SrPdZn (space group Pnma, orthorhombic) | DFT (PBE) | volume per atom 22.9 Å³/atom
Rb2KAgF6 (space group I4/m, tetragonal) | DFT (r2SCAN) | volume per atom 18.4 Å³/atom
Ra2ThTiO6 (space group Fm-3m, cubic) | DFT (r2SCAN) | volume per atom 15.9 Å³/atom
libethenite (Cu2(PO4)(OH)) | DFT (r2SCAN) | volume per atom 11.1 Å³/atom; vs measured: volume = 11.04 Å³/atom (diffraction)